Simulation summary

[DFT-HSE06] LaLu3Co4Si4 in I4mm: mean atomic volume = 17.5 A^3/atom
[LC-ωPBE] KPbIrH6 in F-43m: mean atomic volume = 12.5 A^3/atom
[DFT-HSE06] scheelite-type zirconium silicate: mean atomic volume = 9.8 A^3/atom [experiment: volume = 9.81 Å³/atom (diffraction)]
[DFT-r2SCAN] ordered Sc0.25In0.5Al0.25N in R-3m, (0001) plane strained biaxially by +2.4%: mean atomic volume = 11.7 A^3/atom
[TM] WPd3 in I4/mmm: mean atomic volume = 14.7 A^3/atom
[DFT-PBEsol] SrCaCdAsSb in Cmc21: mean atomic volume = 28.4 A^3/atom
[optB86b-vdW] LaAg2Au2 in Immm: mean atomic volume = 21.4 A^3/atom
[DFT-HSE06] FeCo in Amm2 (remark: doubtful: it relaxed to a cell whose proportions differ from the given one's by over 8%): mean atomic volume = 12.4 A^3/atom [experiment: FeCo (Pm-3m): volume = 11.66 Å³/atom (diffraction)]
[EAM (force field)] AgAl7 in Cmmm: mean atomic volume = 16.7 A^3/atom
[DFT-PBEsol] cadmium oxide in P42/mnm: mean atomic volume = 17.0 A^3/atom [experiment: CdO (Fm-3m): volume = 12.94 Å³/atom (diffraction)]
[DFT (LDA)] ScAs3Se6 in R3m: mean atomic volume = 22.4 A^3/atom
[DFT-HSE06] NaScCdCl6 in P3: mean atomic volume = 22.6 A^3/atom
[PET-MAD-S 1.6 (machine-learned potential)] ordered Cd0.5Zn0.5Se0.25Te0.75 in Cm: mean atomic volume = 30.1 A^3/atom
[DFT-HSE06] ordered Rb2.5Na0.5CO3F in Pm: mean atomic volume = 18.9 A^3/atom
[DFT-HSE06] ZnTl2SnAs4 in I-42m: mean atomic volume = 27.9 A^3/atom
[DFT-r2SCAN] Ti3Ru2Ir in P4/mmm: mean atomic volume = 14.5 A^3/atom